InTaO<sub>4</sub> (Cmcm, #63) (-1.6% biaxial strain parallel to (001)) was studied in AM05, where its theoretical E<sub>g</sub> equals 3.07 eV.
La<sub>2</sub>InTe (Pmmm, #47) was studied in PBEsol, where its density of states within about 0.2 eV of the Fermi energy equals 0.675 states/eV per atom, its Fermi-surface average of v<sub>F</sub> equals 3.590 10⁵ m/s and its relative energy E<sub>rel</sub> (reference: Cmcm structure) equals 90.54 meV atom⁻¹.
TaWMo<sub>2</sub>C<sub>4</sub> (P3m1, #156) was studied in PBEsol, where its volume per atom equals 10.5 Å³/atom.
Within PBEsol+D3(BJ), BeCdGeO<sub>4</sub> (I-4, #82) is found to have a theoretical E<sub>g</sub> of 2.49 eV.
BaCaTaNbO<sub>6</sub> (F-43m, #216) (under uniaxial strain of +3% in the [001] direction) was studied in MACE-MPA-0 (machine-learned potential), where its strain energy per atom equals 9.871 meV atom⁻¹ and its uniaxial stress (+ tensile, − compressive) equals 7.383 GPa.
Within HSE06, X2 phase Y<sub>2</sub>SiO<sub>5</sub> ((010)-plane biaxial strain: +1.5%, cell clamped out of plane) is found to have a theoretical smallest valence-to-conduction band gap at the same k-point of 6.391 eV. Experimentally, unstrained Y2SiO5 (C2/c) has an optical gap of 6.69 eV (8 K).
Mg<sub>2</sub>BeCd<sub>3</sub>Te<sub>6</sub> (P3m1, #156) was studied in r2SCAN, where its volume per atom equals 32.7 Å³/atom.
Ca<sub>2</sub>TaO<sub>4</sub> (I4/mmm, #139) (lattice parameters set to Sr<sub>2</sub>TaO<sub>4</sub> values) was studied in SCAN+rVV10, where its density of states within about 0.2 eV of the Fermi energy equals 0.415 states/eV per atom.
ZrPtS<sub>4</sub> (P2/m, #10) (-1% biaxial strain parallel to (100)) was studied in MACE-MPA-0+D3(BJ) (machine-learned potential), where its volume per atom equals 20.0 Å³/atom.
Within MS-PBEl, Mo7Co6 (R-3m) (+4.5% uniaxial strain along [1-100]) is found to have a density of states within about 0.4 eV of the Fermi energy of 0.969 states/eV per atom.
Sn4S6SeTe (P3m1) was studied in r2SCAN+rVV10, where its volume per atom equals 24.6 Å³/atom.
Hf<sub>2</sub>CoAl<sub>3</sub> (P6<sub>3</sub>/mmc, #194) was studied in HSE06, where its density of states within about 0.4 eV of the Fermi energy equals 0.436 states/eV per atom, its spin polarization near the Fermi level equals 15.00 % and its largest local magnetic moment (spin contribution) equals 1.842 μ_B.
Within PBEsol, HfFeCd<sub>4</sub> (F-43m, #216) (remark: not the ground state; doubtful) is found to have a largest local magnetic moment (spin contribution) of 2.591 μ_B.
Within PET-MAD-S 1.6 (machine-learned potential), Sc<sub>3</sub>As<sub>2</sub>Se (P-3m1, #164) is found to have an E<sub>form</sub> of -1.71 eV/atom.
C<sub>6</sub>H<sub>6</sub>N<sub>2</sub>OS<sub>2</sub> (P2<sub>1</sub>, #4) (at p = 2 GPa) was studied in r2SCAN+D3(BJ), where its longest center-to-vertex distance in the H coordination polyhedron equals 1.083 Å and its volumetric change equals -10.11 %.
CdZn3SSe3 (Cm) was studied in PET-OMat-S (machine-learned potential) (remark: without LO-TO splitting), where its top zone-centre optical mode equals 278 cm⁻¹.
Within r2SCAN, Ir7Cd (Fm-3m) is found to have a mass density of 20.64 g cm⁻³, an average nearest-neighbor distance of 2.747 Å, a lattice parameter a of 7.771 Å and a ⟨d<sub>NN</sub>⟩ (Cd site, 12-fold coordination) of 2.747 Å.
Within PBEsol, Co<sub>3</sub>RuNi<sub>4</sub>Si<sub>4</sub> (P-1, #2) is found to have a volume per atom of 10.8 Å³/atom.
MnIr3Al2 (P-3m1) (at 15 GPa) was studied in vdW-DF-C09, where its theoretical E<sub>g</sub> equals 0.00 eV.
Within HSE06, Sc<sub>4</sub>Ag<sub>2</sub>CuAl (R-3m, #166) is found to have an E<sub>form</sub> of -0.34 eV/atom.
Within PET-MAD-S 1.6 (machine-learned potential), Mn<sub>5</sub>Si<sub>3</sub> (P6<sub>3</sub>/mcm, #193) (+1% biaxial strain parallel to (0001)) is found to have a strain energy per atom of 3.515 meV atom⁻¹ and a mean in-plane stress σ<sub>∥</sub> (positive = tensile) of 5.146 GPa.
Within rVV10, C<sub>14</sub>H<sub>12</sub>Cl<sub>6</sub>Si<sub>2</sub> (P-1, #2) ((001)-plane biaxial strain: +1.5%, cell clamped out of plane) (remark: doubtful) is found to have a hole effective mass m<sub>h</sub>* harmonically averaged over directions of 5.191 m_e.
Within PBEsol, Y<sub>2</sub>CoMnCSi<sub>2</sub> (Cm, #8) (under uniaxial strain of -2% in the [001] direction) is found to have a volume per atom of 14.9 Å³/atom.
Within HSE06+BSE, TlIF<sub>6</sub> (R-3m, #166) is found to have an exciton binding energy (lowest direct state) of 1.654 eV, an optical gap (lowest bright exciton) of 3.184 eV, a threshold energy for strong absorption (10 per micrometer) of 3.064 eV, a reflectance (589 nm) of 9.324 % and an index of refraction n for 589 nm light of 1.879.
Within PET-OMat-S (machine-learned potential), MnPd<sub>3</sub>PtNi<sub>3</sub> (P-4m2, #115) is found to have an elastic stiffness coefficient c<sub>44</sub> of 85.82 GPa, a Poisson's ratio from the Hill-averaged bulk and shear moduli of 0.334, a longitudinal sound speed in the polycrystalline material of 4.683 km s⁻¹, a transverse elastic wave velocity in the polycrystal of 2.337 km s⁻¹ and an elastic Debye temperature θ<sub>D</sub> of 327.7 K.
Ir<sub>3</sub>RuSe<sub>8</sub> (R-3, #148) was studied in SevenNet-0 (machine-learned potential), where its lowest zone-center optical phonon frequency (negative if imaginary) equals 42.10 cm⁻¹.
Within PET-OMat-S (machine-learned potential), MgHg<sub>2</sub>Zn<sub>2</sub>Te<sub>5</sub> (R3m, #160) (ordered, space group R3m, 36% unlike pairs) is found to have an E<sub>form</sub> of -0.41 eV/atom.
Within BEEF-vdW, IrAg<sub>2</sub>CuAl<sub>4</sub> (P3m1, #156) (+1% biaxial strain parallel to (0001)) is found to have a density of states within about 0.2 eV of the Fermi energy of 0.247 states/eV per atom, a strain energy per atom of 2.259 meV atom⁻¹ and a mean in-plane stress σ<sub>∥</sub> (positive = tensile) of 2.178 GPa.
Within HSE06, La<sub>2</sub>Cu<sub>2</sub>O<sub>5</sub> (Pbam, #55) (+0.8% biaxial strain parallel to (100)) is found to have a theoretical E<sub>g</sub> of 0.00 eV.
Within HSE06, SrNb2O6 (P-31m) is found to have a theoretical smallest valence-to-conduction band gap at the same k-point of 5.408 eV and a median energy of optical transitions of 9.842 eV. Experimentally, SrNb2O6 (P21/c) has a band gap of 4.18 eV (powder, UV-vis diffuse reflectance absorption edge).
B<sub>2</sub>Al<sub>2</sub>NP<sub>3</sub> (P3m1, #156) was studied in r2SCAN-L (remark: doubtful: the gap is so narrow that the bands may be crossed or inverted), where its theoretical smallest valence-to-conduction band gap at the same k-point equals 0.029 eV.
CaMgAuSi<sub>2</sub> (I-4m2, #119) was studied in AM05, where its volume per atom equals 19.0 Å³/atom.